Simulation summary

compound; symmetry; theory; remark; result; observed
Cr7C3; Pnma; r²SCAN-L; -; μ_spin(Cr) 0.00 μB; -
CsCl-type HfRu; -; PBE; -; enthalpy of formation -0.78 eV atom⁻¹; formation enthalpy -183.6 kJ/mol, or -0.9514 eV/atom (calorimetry)
Tl2CdSnSe4; I-42m; revPBE; -; volume per atom 31.7 Å³/atom; -
Na2Ti3O7; P2_1/m, #11; revPBE; the highest polar mode's; zone-centre transverse optical phonon frequency 856 cm-1; -